Simulation summary

compound; space group; system; theory; remark; result; expt.
ScNiAs; F-43m; biaxially strained by -1.5% in the (001) plane; PBEsol+DMFT; -; "largest local d moment surviving at long times in the paramagnet 0.000 μB; largest instantaneous d-shell moment m_inst 0.966 μB"; -
RhIr2; I4/mmm; in the RhCu2 lattice; HSE; -; computed band-gap energy 0.0 eV; -
Ra2ZnSeO6; Fm-3m; -; r²SCAN; -; average volume per atom 13 A^3/atom; -
Cu2SiS3; Imm2; -; PBEsol+D3; -; computed lowest direct band-gap energy E_dir 0.212 eV; Cu2SiS3 (Cc): band gap = 2.56 eV (powder)
Ti6InSb2; P-62m; -; SevenNet-l3i5 (machine-learned potential); "doubtful: it relaxed to a cell whose proportions differ from the given one's by over 8%; without LO-TO splitting"; highest Γ-point phonon frequency 262 cm^-1; -
Li4CdN2; R-3m; -; SevenNet-0 (machine-learned potential); -; "C44 34.08 GPa; Poisson's ratio νH in the Hill approximation 0.253; longitudinal sound velocity vl (polycrystalline) 5.665 km/s; speed of sound (shear waves, polycrystal) 3.259 km/s; Debye temperature (elastic) 477.1 K"; -
K2NaInF6; I4/m; in the Rb2NaInF6 lattice; revPBE0; -; computed lowest direct band-gap energy E_dir 8.295 eV; -
BiSbTe2S; P2/m; -; PET-MAD-S 1.6+D3(BJ) (machine-learned potential); -; average volume per atom 31 A^3/atom; -
TiNb2N; P4/nmm; -; HSE; -; compression modulus 204 GPa; -
AlTaGe; P4/nmm; -; HISS; -; computed band-gap energy 0.0 eV; -
Y2Se3; P21/m; -; r2SCAN+rVV10; -; orientationally averaged effective hole mass (harmonic average) 0.790 m_e; -
Ti2TaC2; C2/c; -; r2SCAN+SOC; -; computed band-gap energy 0.0 eV; -
La2SbTe; R3m; -; vdW-DF-cx; -; "near-Fermi-level density of states (DOS, window half-width ≈ 0.2 eV) 0.718 states/eV per atom; average Fermi velocity 3.014 10⁵ m/s"; -
Hf2Ta3NbC6; P-3m1; -; GGA-PBEsol; -; computed band-gap energy 0.0 eV; -
distrontium cuprate; Immm; biaxially strained by +1.2% in the (001) plane; HSE12; without LO-TO splitting; highest Γ-point phonon frequency 505 cm^-1; -
ZnPb2Br5Cl; Cm; -; r²SCAN; -; "density 5.430 g/cc; nearest-neighbor distance averaged over all atoms 2.718 angstrom; lattice parameter a 16.25 angstrom; cell length b 4.158 angstrom; length of lattice vector c 8.282 angstrom; lattice angle β of the conventional cell 91.65 degrees"; -
CsYRuH6; F-43m; -; HSE; -; lowest ω_opt(Γ) (< 0 if imaginary) -175.2 cm^-1; -
Ba3SrPb2S8; C2; -; r²SCAN; without LO-TO splitting; highest Γ-point phonon frequency 310 cm^-1; -
Ti2ZnSn; I-4m2; -; PET-OMat-S (machine-learned potential); -; lowest ω_opt(Γ) (< 0 if imaginary) 112.6 cm^-1; -
V2TiS5Te; P3m1; -; r2SCAN+D3(BJ); -; net magnetization 0.2 μB/atom; -
perovskite barium stannate; -; -; HSE; -; computed band-gap energy 2.6 eV; band gap = 2.95 eV (cubic perovskite, single crystal, optical transmission)
ScInN2; Pmn21; -; HSE; -; computed lowest direct band-gap energy E_dir 2.583 eV; -
ZrP2O6F2; P-3m1; biaxially strained by +2% in the (0001) plane; r2SCAN+D3(BJ); -; "E_strained − E_unstrained 6.351 meV per atom; mean in-plane stress σ∥ (positive = tensile) 3.807 GPa"; -
Mg2AgAlS4; I-42m; -; GGA-PBEsol; -; compression modulus 65 GPa; -
CaLa2TiO6; R3; in the CaLa2HfO6 lattice; HSE06+BSE; doubtful; "exciton binding energy (lowest direct state) 1.008 eV; excitation energy of the lowest-lying bright excitonic state 4.365 eV; 589 nm refractive index with excitonic contributions included 2.193"; -
ZrTaSi; I4/mmm; -; HSE12; -; "C33 350.6 GPa; C44 102.7 GPa; Poisson's ratio νH in the Hill approximation 0.298"; -
TaNbCN; Pmm2; -; HSE; -; "near-Fermi-level density of states (DOS, window half-width ≈ 0.2 eV) 0.431 states/eV per atom; average Fermi velocity 4.497 10⁵ m/s"; -
Nb3V2Cr; Cmmm; under biaxial strain of +3.6% in the (001) plane, other dimensions fixed; HSE; -; "near-Fermi-level density of states (DOS, window half-width ≈ 0.2 eV) 0.860 states/eV per atom; E_strained − E_unstrained 49.55 meV per atom; mean in-plane stress σ∥ (positive = tensile) 13.37 GPa"; -
Ti4ZnCoN2; Amm2; biaxially strained by +1.2% in the (010) plane; r²SCAN; -; "near-Fermi-level density of states (DOS, window half-width ≈ 0.2 eV) 0.582 states/eV per atom; E_strained − E_unstrained 4.496 meV per atom; mean in-plane stress σ∥ (positive = tensile) 4.886 GPa"; -
ZrSn2Se6; C2/m; -; r2SCAN+D3(BJ); -; lowest ω_opt(Γ) (< 0 if imaginary) 24.68 cm^-1; -
SrSnH6; Fm-3m; -; GGA-PBEsol; -; compression modulus 26 GPa; -
CsZn4P2As; P4/mmm; -; MVS; -; average electron effective mass 0.25 m_e; -